Simulation summary

- tetragonal TlInSe2 (I4/mcm): AM05 bulk modulus 25 GPa
- sanmartinite (ZnWO4): B3LYP, Reuss's bound, as under hydrostatic pressure bulk modulus 119 GPa; vs observed: bulk modulus 145 GPa (wolframite)
- spinel CdCr2Se4 (Fd-3m): r2SCAN bulk modulus 73 GPa; vs observed: bulk modulus 81 GPa (powder, 300 K, synchrotron XRD in helium)
- La2Zr2O7 (Fd-3m): r2SCAN bulk modulus 169 GPa; vs observed: bulk modulus 168 GPa (powder, synchrotron XRD in a diamond anvil cell)